Computed values

Experimentally, unstrained BN (F-43m) has a volume of 5.91 Å³/atom (diffraction). When w-boron nitride ((0001)-plane biaxial strain: +2.4%) is calculated with PBE+D4, the volume is 6.2 Å3/atom.
We ran PBEsol on LiCuZr4Sb6 in I-42m (uniaxial strain ∥ [110]: -1%) and found that its volume is 21.7 Å3/atom.
When CaHgBi in F-43m is calculated with PET-MAD-S 1.6 (machine-learned potential), the K0 is 49 GPa.
We ran r2SCAN on ZnSc2PbO6 in P-6m2 (remark: doubtful) and found that its D(E) averaged from about 0.2 eV below to about 0.2 eV above EF is 0.088 states/eV per atom.
When Ta3WS8 in Imm2 (ε_biax = +2.4% in the (010) plane, all other strains zero) is calculated with PBE+D3(BJ), the energy difference ΔE with respect to the unstrained lattice is 17.10 meV atom⁻¹ and the mean in-plane normal stress in the tension-positive convention is 6.105 GPa.
We ran PET-OMAD-S (machine-learned potential) on SrB6 (strontium hexaboride) in Pm-3m (in the LaB6 lattice) and found that its lowest zone-center optical phonon frequency (negative if imaginary) is 215.2 cm-1.
We ran MACE-MPA-0 (machine-learned potential) on Y4Pd4AlBi in P4/m (uniaxial strain ∥ [100]: -1.5%) and found that its volume is 22.5 Å3/atom.
When a two-dimensional crystal of NiCl2 (nickel(II) chloride) is calculated with HSE06, the largest on-site spin moment is 1.587 Bohr magnetons.